Sc2InAlO6 in R3, #146, lattice parameters set to Sc2GaAlO6 values by PBEsol -> theoretical minimum direct band gap 4.153 eV
B2 RuAl in Pm-3m, at 5 GPa by LDA -> cell volume per atom 12.6 Å³ per atom; vs experiment: RuAl (Pm-3m) at ambient pressure: volume 13.39 Å³/atom (diffraction)
SnGeO4 in Cmmm by PBE -> cell volume per atom 11.2 Å³ per atom
ordered Sn0.75Si0.25O2 in R-3, #148 by rigid-ion Morse (force field) -> second-order elastic constant C44 100.6 GPa, νH 0.304, vL (polycrystal) 7.593 km/s, transverse sound velocity vt of the polycrystalline aggregate 4.026 km/s, Debye temperature from elastic constants 616.1 K
ordered ZnSe0.5Te0.5 in P3m1, #156 by HSE06@PBE -> theoretical minimum direct band gap 1.326 eV; vs experiment: ZnSe0.5Te0.5 (alloy, F-43m): band gap 2.12 eV
ordered In0.875Al0.125N in Cm, #8 by r²SCAN -> formation energy from the elements -0.26 eV atom⁻¹
Ba3La2Bi3 in P-4m2, #115 by MACE-MPA-0 (machine-learned potential) (remark: without LO-TO splitting) -> highest-frequency Γ mode without LO–TO splitting 98 cm^-1
LuAu3Al7 in R-3c, #167, uniaxial strain ∥ [11-20]: -1% by PET-OMat-S (machine-learned potential) -> cell volume per atom 17.8 Å³ per atom; vs experiment: unstrained LuAu3Al7 (R-3c): volume 17.52 Å³/atom (diffraction)
CuTe2I, 2D form by PBE+D3(BJ) -> theoretical minimum direct band gap 1.193 eV
YScGaN3 in P3m1, #156 by GW (G0W0@PBE) -> theoretical minimum direct band gap 2.550 eV
Ag3CuIn4 in Pmm2, #25, biaxial ε∥ = +1.5%, (001) plane by r²SCAN -> density of states within about 0.2 eV of the Fermi energy 0.336 states/eV per atom, total energy per atom referenced to zero strain 1.452 meV atom⁻¹, half-trace of the in-plane stress tensor (compression negative) 0.782 GPa
Ni3AgCu2In2 in Pmm2 by PBE -> theoretical density 9.201 g/cm3, mean nearest-neighbor separation 2.617 angstrom, lattice parameter a 4.388 angstrom, cell parameter along the b axis 5.625 angstrom, c lattice constant 4.684 angstrom, mean distance d_avg of the 12 nearest atoms from the In site 2.752 angstrom
ZnSiO3 in C2/m, +2% uniaxial strain along [010] by MACE-MPA-0 (machine-learned potential) -> total energy per atom referenced to zero strain 3.158 meV atom⁻¹, longitudinal stress in uniaxial tension (+) or compression (−) 4.980 GPa
ZrGeSiO6 in P2, #3 by HSE06@PBE -> theoretical bandgap 6.18 eV
KGdIr2Se6 in P4/mmm, +2.4% biaxial strain in the (001) plane by r²SCAN (remark: doubtful) -> density of states within about 0.2 eV of the Fermi energy 0.644 states/eV per atom, spin polarization P close to the Fermi level 0.79 %
LaYPt4Ge4 in P4mm, #99 by r²SCAN (remark: doubtful: it includes the strain energy of another functional's geometry) -> formation energy from the elements -1.00 eV atom⁻¹
SiC in R-3m, #166, uniaxial strain ∥ [11-20]: -1.6% by MEAM (force field) -> total energy per atom referenced to zero strain 3.087 meV atom⁻¹, longitudinal stress in uniaxial tension (+) or compression (−) -6.374 GPa
K2Na2V2O7 in P63/mmc by PBE+U -> magnetic moment per atom 0.00 Bohr magnetons per atom
α-Ti in P6_3/mmc, #194, (0001) plane strained biaxially by +2.4%, remaining dimensions unchanged by LDA -> wavenumber of the lowest-lying optical phonon at the Brillouin zone centre (negative if imaginary) 121.8 cm^-1
ordered Hf0.5Ti0.5O2 in Pc, #7 by SevenNet-0 (machine-learned potential) -> cell volume per atom 11.8 Å³ per atom
RhNi in R-3m, #166 by rVV10 -> density of states within about 0.2 eV of the Fermi energy 1.685 states/eV per atom, mean Fermi speed 3.145 10⁵ m/s, spin polarization P close to the Fermi level -26.36 %, largest local spin magnetic moment μ_spin 0.776 μB
As2O5 in Fdd2, #43, biaxial ε∥ = -2.4%, (100) plane by HSE06@PBE -> theoretical bandgap 4.05 eV
Cu2WS2Se2 in P2, #3, uniaxial strain ∥ [010]: +3% by GLLB-SC -> theoretical minimum direct band gap 2.199 eV
BaMn2As2 in I4/mmm, #139 by PBE (remark: not the ground state) -> magnetic moment per atom 0.78 Bohr magnetons per atom